compound, space group, case, functional, result, observed
VMo4Si10, I4/mmm, +1.6% [001] uniaxial strain, DFT-PBEsol, volume per atom 13.3 A^3/atom, -
WMoS3Te, P3m1, -1.5% biaxial strain in the (0001) plane, PBE+D3(BJ), lowest optical phonon frequency at Γ (imaginary shown as negative) 35.86 cm^-1, -
Co7GeSi, P3m1, under 3 GPa pressure, DFT-PBE, a 3.951 angstrom; lattice constant c 7.306 angstrom; density ρ 8.628 g cm⁻³; average nearest-neighbor distance 2.359 angstrom; shortest Co–X distance (X in the first shell) 2.304 angstrom; longest center-to-vertex distance in the Co coordination polyhedron 2.971 angstrom, -
MnP-type FeAs, Pnma, +0.75% biaxial strain in the (100) plane, SevenNet-l3i5 (machine-learned potential), volume per atom 13.5 A^3/atom, unstrained FeAs (Pnma): volume = 13.81 Å³/atom (diffraction)
GeSi2C2Sn, P3m1, -, PET-OMAD-S (machine-learned potential), volume per atom 15.3 A^3/atom, -
PbVN2, R-3m, under 12 GPa pressure, RPBE, density of states within about 0.2 eV of the Fermi energy 0.376 states/eV per atom; mean Fermi velocity ⟨v_F⟩ 4.165 10⁵ m/s, -
Cs2Pb2Cl3Br3, P-4m2, -, PBE+D3, calculated electronic band gap 1.58 eV, "CsPbBr1.5Cl1.5 (alloy, Pnma): band gap = 2.6 eV (diffuse reflectance)"
Ru3Rh, P-6m2, "(0001) in-plane biaxial strain of -1.5%, no out-of-plane cell relaxation", DFT-PBE, calculated electronic band gap 0.00 eV, -